First-principles data

Calculations on Ce2O3 (space group P-3m1) with r2SCAN yield a mass per unit volume of 6.93 g/cm^3, an E_compound − E_competing phases of 25 meV/atom and a cohesive energy per atom of 6.92 eV atom⁻¹. As measured, it has a density of 7 g/cm³ (powder, given as specific gravity).
With PBE, we obtain for VCoP (space group Pnma) a bulk modulus B of 229 GPa.
Calculations on Zr2Cd4O (space group P-3m1) with r2SCAN yield a net magnetization of 0.00 Bohr magnetons per atom.
With PBE, we obtain for TeO3 (space group R-3c) an average volume per atom of 12.2 A^3/atom. Measurements on TeO3 (R-3c) find a volume of 11.35 Å³/atom (diffraction).